Computed values

Task: estimate the GGA-PBE result for Rh2PdSi in Pnma, orthorhombic.
Answer: calculated energy band gap 0.0 eV

Q: What does r²SCAN give for LiTcPt2 in P-6m2, hexagonal?
A: The rigidity modulus is 73 GPa and the E-modulus is 190 GPa.

Q: What does GGA-PBE give for CaB4 in P4/mbm, tetragonal?
A: The K_0 is 144 GPa.

Q: What does GGA-PBE give for ErB3O6 in R3?
A: The rigidity modulus is 82 GPa and the E-modulus is 210 GPa.

Task: estimate the r²SCAN result for Cs2PtIrO4 in Amm2, orthorhombic.
Answer: calculated min. direct gap 0.88 eV

Q: What does r2SCAN+U give for FeF3 in P4/mbm?
A: The maximum local magnetic moment is 4.08 Bohr magnetons, the J_s is 0.00 T and the energetic preference for ferromagnetism over the lowest-lying alternative ordering is -162 meV per magnetic atom.
In experiments on FeF3 (Fd-3m), the ordered moment is 3.32 μB (for Fe, by neutron scattering). In experiments on FeF3 (R-3c), the saturation magnetisation is 0.004 T (300 K, weak net moment of antiferromagnet).

Task: estimate the r²SCAN result for ScRh6As4 in P-6m2.
Answer: average volume per atom 15 Å³/atom

Q: What does r²SCAN give for ZrAl in P4/mmm?
A: The ΔH_f is -0.5 eV/atom.
In the lab, ZrAl (Cmcm) shows a formation enthalpy of -85 kJ/mol.

Q: What does r²SCAN give for BaSi3P2Se4 in C2, monoclinic?
A: The ΔH_f is -0.8 eV/atom.

Q: What does r2SCAN linear response, mean field give for MgFe2O4 in Imma, orthorhombic (transition: Curie)?
A: The mean-field Curie temperature from linear-response theory is 1093 K.

Task: estimate the r²SCAN result for Mg2H(BH4)3 in C2, monoclinic.
Answer: volumetric mass density 0.58 g/cm3, formation energy ΔE_cp relative to the most competing phases 11 meV atom⁻¹ and cohesive energy E_c 3.15 eV/atom

Q: What does r²SCAN give for YbPdAl2 in Cmcm, orthorhombic (spin-paired calculation)?
A: The rigidity modulus is 38 GPa and the E-modulus is 98 GPa.

Q: What does r2SCAN, by a search for non-collinear orders give for CdMn3S4 in P-43m?
A: The M_tot (noncollinear) is 0.00 μB per formula unit.

Q: What does r²SCAN give for BeMoO4 in P6_3, hexagonal?
A: The volumetric mass density is 2.38 g/cm3, the formation energy ΔE_cp relative to the most competing phases is 11 meV atom⁻¹ and the cohesive energy E_c is 5.83 eV/atom.

Task: estimate the r2SCAN+U result for MnO2 in C2/m, monoclinic.
Answer: volumetric mass density 4.77 g/cm3 and formation energy ΔE_cp relative to the most competing phases 25 meV atom⁻¹
In experiments on MnO2 (pyrolusite, P42/mnm), the density is 5.06 g/cm³ (single crystal).

Task: estimate the r²SCAN result for Li2Mn3CuP3 in P-4m2, tetragonal.
Answer: net magnetization 0.0 μ_B/atom

Q: What does r2SCAN+rVV10 give for PtC6BiTe in P3m1, trigonal?
A: The net magnetization is 0.0 μ_B/atom.

Task: estimate the DD-RSH-CAM with spin-orbit coupling result for LiCd2AlS4 in I-42m, tetragonal.
Answer: calculated energy band gap 4.3 eV

Q: What does r2SCAN+U fit to orders give for NiMn7O12 in C2/c, monoclinic (transition: Curie)?
A: The Curie temperature T_C in the mean-field approximation (energy-mapping method) is 274 K, the Curie-Weiss temperature from energy mapping is 189 K, the magnon bandwidth from energy mapping is 99 meV and the magnon stiffness by total-energy mapping analysis is 28 meV Å².

Task: estimate the r2SCAN+rVV10 result for CsTl4F5 in P-1, triclinic.
Answer: average volume per atom 22 Å³/atom

Q: What does r²SCAN give for CrRu in Cmcm, orthorhombic?
A: The maximum local magnetic moment is 2.86 Bohr magnetons, the J_s is 0.00 T, the magnitude of the spin polarisation of the Fermi-level density of states is 0.0 % and the energetic preference for ferromagnetism over the lowest-lying alternative ordering is -257 meV per magnetic atom.

Q: What does r²SCAN give for ordered CuBSe0.5S1.5 in P222_1, orthorhombic?
A: The average volume per atom is 15 Å³/atom.

Q: What does r²SCAN give for ZrPdH3 in Cmcm, orthorhombic?
A: The net magnetization is 0.0 μ_B/atom.

Q: What does r²SCAN give for Li2NiP in P6_3/mmc, hexagonal?
A: The ΔH_f is -0.7 eV/atom.